According to HSE06 hybrid DFT, a neutral vacant Hf site (Va_Hf) (site 2 of 3) in Hf3ZrTi2N6 (P1) (36-atom supercell, referenced to the pure elements) (remark: doubtful: it includes the strain energy of another functional's geometry) has a formation enthalpy of 1.7 eV.
At the r2SCAN meta-GGA level, a neutral vacant Pt site (Va_Pt) (next to 2 Mg, 8 Pt and 2 Sn) in MgPt6Sn (P4/mmm) (32-atom supercell, referenced to the pure elements) shows a formation enthalpy of 1.3 eV.
According to DFT (PBEsol), RuN2 (Pnnm) has a density of electronic states g(E) within roughly 0.4 eV on either side of the Fermi level of 0.482 states/eV per atom.
According to HSE06 hybrid DFT, a (100)-oriented slab of V2WSi2 (slab thickness of about 10 Å, indexed in the ordered cell, V atoms nearest the surface replaced with Mo) has a theoretical electronic band gap of 0.0 eV.
At the HSE06 hybrid DFT level, chalcopyrite AgGaTe2 shows a theoretical width of the largest electronic gap close to EF of 1.175 eV and a theoretical energy gap between occupied and unoccupied states of 1.175 eV. In the lab, it shows a band gap of 1.32 eV.
At the r²SCAN+D3(BJ)+SOC level, a sheet of Bi2Sb2S3Se3 (Pmc21) (1 layer) (remark: doubtful: this method may have relaxed the cell to another structure than the given one) shows an electron affinity (EA) of 4.6 eV.
At the DFT (PBEsol) level, La on the Ba site (La_Ba) (17-fold site) in Ba3Ag8Ga3 (P-1) (1/6 substitution) shows a substitutional energy of -0.6 eV.
At the DFT (PBEsol) level, a neutral Al-on-As antisite (next to 2 Al and 2 Ga) in Ga3AlAs4 (Pmm2) (32-atom cell, from the pure elements) shows a formation enthalpy of 3.1 eV.
At the DFT (PBEsol) level, Pb3Sn2STe4 (11-20) (R3m) (8.9 Å thick film) shows an IP of 4.6 eV.
According to PBEsol+DMFT, ZrV3C4 (R-3m) has a maximum dynamically screened moment of a d shell in the paramagnetic state of 0.143 μ_B and a maximum short-time (τ = 0) d-shell moment of 1.734 μ_B.
According to optB88-vdW, Nb2W5 (0001) (R-3m) (6.4 Å thick film) (remark: doubtful: it includes the strain energy of another functional's geometry) has a surface formation energy of 3.7 J m⁻².
At the WC level, Ta2Mn3Ge (R-3m) shows a density of electronic states g(E) within roughly 0.4 eV on either side of the Fermi level of 0.943 states/eV per atom, a spin polarization near the Fermi level of 45.04 % and a largest single-site spin moment (m_max) of 1.194 μ_B.